## CaMg5N2Bi2 (I4/mmm)
GGA-PBEsol results
remark: doubtful: the cell and its end members may not have kept one structure
excess enthalpy over a mechanical mixture of Pm-3m Ca3NBi and Pm-3m Mg3NBi: 3.611 meV/atom

## zinc indium selenide (P-42m), biaxial ε∥ = +1%, (001) plane
LDA results
V/N: 26 Å3/atom
experimental value: unstrained ZnIn2Se4 (I-4): volume = 26.60 Å³/atom (diffraction)

## titanium iron sulfide Ti4FeS4 (I4/m)
GGA-PBEsol results
total magnetic moment per atom: 0.2 μB/atom

## Sr2Au2CoO2S2 (I4/mmm)
MACE-MPA-0 (machine-learned potential) results
isotropic shear modulus μ (Hill approximation): 28.48 GPa
Hill Young's modulus EH: 75.52 GPa
C11: 120.7 GPa
C12: 73.48 GPa
C13: 43.68 GPa
C33: 99.58 GPa